| formula | space group | case | method | remark | result | experiment |
|---|---|---|---|---|---|---|
| GdIr₂Ge₂ (gadolinium iridium germanide) | #129 | - | r2SCAN meta-GGA | - | rigidity modulus 54 GPa; E-modulus 146 GPa | - |
| ordered AgTe₀.₅S₁.₅ | #9 | - | DFT (PBE) | - | density 4.93 g/cm3; E_hull (compound itself excluded from the hull) 0 meV per atom; cohesion energy 2.81 eV per atom | - |
| La-Ni-Sn compound La₁₂Ni₂Sn₃ | #139 | - | r2SCAN meta-GGA | - | total magnetic moment per atom 0.15 μB per atom | - |
| Ca₅AlSi₂ (calcium aluminum silicide) | #140 | - | r2SCAN meta-GGA | - | cell volume per atom 28.5 Å³ per atom | - |
| LuIn₃Cl₆ (lutetium indium chloride) | #146 | - | DFT (PBE) | - | density 3.51 g/cm3; E_hull (compound itself excluded from the hull) -8 meV per atom; cohesion energy 3.41 eV per atom | - |
| SrCaHf2O6 | R3 | compare: mixture | BEEF-vdW | - | formation energy calculated with the BEEF-vdW functional -3.360 eV per atom; Bayesian error estimate for the energy of formation (BEEF-vdW) 0.316 eV per atom; ensemble uncertainty of the reaction energy for formation from the competing phases 21 meV per atom; proportion of ensemble members predicting it to be more stable than the competing-phase mixture 2 % | - |
| TiTaWO₆ (titanium tantalum tungsten oxide) | #1 | - | r²SCAN+U | - | density 8.49 g/cm3; E_hull (compound itself excluded from the hull) 72 meV per atom | - |
| HfRuSi (hafnium ruthenium silicide) | #189 | - | r2SCAN meta-GGA | - | E_form -0.98 eV per atom | - |
| Cs2Ni3S4 | P63/mmc | - | r²SCAN+rVV10 | - | density 4.33 g/cm3; cohesion energy 4.08 eV per atom | - |
| ordered Cs₀.₅Na₀.₅Sn | #14 | - | r2SCAN meta-GGA | - | cell volume per atom 43.1 Å³ per atom | - |
| A-site-ordered perovskite Fe₄Cu₃SrO₁₂ | - | - | r²SCAN+U | - | total magnetic moment per atom 0.00 μB per atom | - |
| TlInCl₂ (thallium indium chloride) | #225 | - | r²SCAN+rVV10 | - | total magnetic moment per atom 0.00 μB per atom | - |
| LiSr2CoN2 | P42/mnm | - | r2SCAN meta-GGA | - | E_form -0.66 eV per atom | - |
| Sc-Pt-Al compound Sc₄Pt₇Al₆ | #229 | - | DFT (PBE) | - | cell volume per atom 16.7 Å³ per atom | - |
| CuCoSe₂O₆ | #14 | - | r²SCAN+U | the magnetic order is undecided | total magnetic moment per atom 0.40 μB per atom | - |
| Li₃MnNbO₅ (lithium manganese niobium oxide) | #2 | - | r²SCAN+U | - | theoretical minimum direct energy gap 2.22 eV | - |
| chalcopyrite copper gallium disulfide | - | - | HSE06 hybrid DFT | - | E_form -0.73 eV per atom | - |
| Li₃LaSb₂ (lithium lanthanum antimonide) | #164 | - | HSE06 hybrid DFT | - | theoretical electronic band gap 0.41 eV | - |
| B2 CdLa | - | - | r2SCAN meta-GGA | - | compression modulus 47 GPa | - |
| NaAsSe2 | Cc | - | r²SCAN+rVV10 | - | theoretical minimum direct energy gap 1.39 eV | NaAsSe2 (Pc): band gap 1.75 eV (powder, optical absorption edge) |
| Fr2NaAcCl6 | Fm-3m | - | HSE06 hybrid DFT | - | theoretical minimum direct energy gap 6.13 eV; density 4.17 g/cm3; E_hull (compound itself excluded from the hull) -15 meV per atom | - |
| LiCoPO₄ (lithium cobalt(II) phosphate) | #122 | - | r²SCAN+U | - | highest magnetic moment on any atom 2.59 μB; saturation magnetic polarisation Js 0.00 T; energy of the lowest non-ferromagnetic order relative to the ferromagnetic state -1 meV per magnetic atom | LiCoPO4 (olivine, orthorhombic, Pnma): ordered moment 3.54 μB (single crystal, for Co, 2 K, single-crystal neutron diffraction), saturation moment per atom 0.5143 μB (along b, pulsed-field magnetization) |
| Cs₂MoRe₂As₃ (cesium molybdenum rhenium arsenide) | #38 | - | DFT (PBE) | - | total magnetic moment per atom 0.00 μB per atom | - |
| CsAg₂TaS₄ (cesium silver tantalum sulfide) | #121 | - | r²SCAN+rVV10 | - | density 5.26 g/cm3; E_hull (compound itself excluded from the hull) 67 meV per atom; cohesion energy 4.31 eV per atom | - |